First-principles data

r2SCAN+rVV10 run on CsRh3S4 in P6/mmm (remark: the magnetic order is undecided) finished: maximum local moment m_max = 0.40 μB, spontaneous magnetization = 0.00 T, absolute value of the spin polarization at EF = 0.0 %, energy of the lowest non-ferromagnetic order relative to the ferromagnetic state = -1 meV per magnetic atom
r2SCAN+U run on Cs2Co3F12 in C2/m (remark: the magnetic order is undecided) finished: maximum local moment m_max = 3.03 μB, spontaneous magnetization = 0.04 T, energy of the lowest non-ferromagnetic order relative to the ferromagnetic state = -5 meV per magnetic atom
r2SCAN+U run on BiMnO3 in P21/c finished: maximum local moment m_max = 3.43 μB, spontaneous magnetization = 0.76 T, energy of the lowest non-ferromagnetic order relative to the ferromagnetic state = 28 meV per magnetic atom; vs experiment: BiMnO3 (monoclinic distorted perovskite, C2/c): saturation moment per atom 0.72 μB (ceramic, 5 K, magnetometry); BiMnO3 (monoclinic perovskite, C2): ordered moment 3.2 μB (for Mn, 20 K, neutron powder diffraction)
r2SCAN+U run on NiCr2O7 in P21 finished: maximum local moment m_max = 1.67 μB, spontaneous magnetization = 0.00 T, energy of the lowest non-ferromagnetic order relative to the ferromagnetic state = -2 meV per magnetic atom
r2SCAN run on CrIr3B in P63/mmc finished: maximum local moment m_max = 2.76 μB, spontaneous magnetization = 0.00 T, absolute value of the spin polarization at EF = 0.0 %, energy of the lowest non-ferromagnetic order relative to the ferromagnetic state = -67.6 meV per magnetic atom
r2SCAN+U run on Ba2MnO3 in C2/c finished: maximum local moment m_max = 3.85 μB, spontaneous magnetization = 0.00 T, energy of the lowest non-ferromagnetic order relative to the ferromagnetic state = -91 meV per magnetic atom
HSE06 run on Be3MnTe4 in I-42m finished: maximum local moment m_max = 4.45 μB, spontaneous magnetization = 0.00 T
PBE run on LiAg3Mn2O6 in C2/m finished: maximum local moment m_max = 2.39 μB, spontaneous magnetization = 0.00 T, energy of the lowest non-ferromagnetic order relative to the ferromagnetic state = -22 meV per magnetic atom
r2SCAN run on TiV2O6 in P42/mnm finished: maximum local moment m_max = 0.82 μB, spontaneous magnetization = 0.26 T
r2SCAN run on YNi2B3 in I4/mmm (remark: the magnetic order is undecided) finished: maximum local moment m_max = 0.14 μB, spontaneous magnetization = 0.00 T, absolute value of the spin polarization at EF = 0.0 %, energy of the lowest non-ferromagnetic order relative to the ferromagnetic state = 0.0 meV per magnetic atom
r2SCAN+U run on Ni6V2O11 in R-3 finished: maximum local moment m_max = 1.65 μB, spontaneous magnetization = 0.00 T, energy of the lowest non-ferromagnetic order relative to the ferromagnetic state = -56 meV per magnetic atom
r2SCAN+U run on Mg2CoWO6 in R3 finished: maximum local moment m_max = 2.55 μB, spontaneous magnetization = 0.00 T, energy of the lowest non-ferromagnetic order relative to the ferromagnetic state = -1 meV per magnetic atom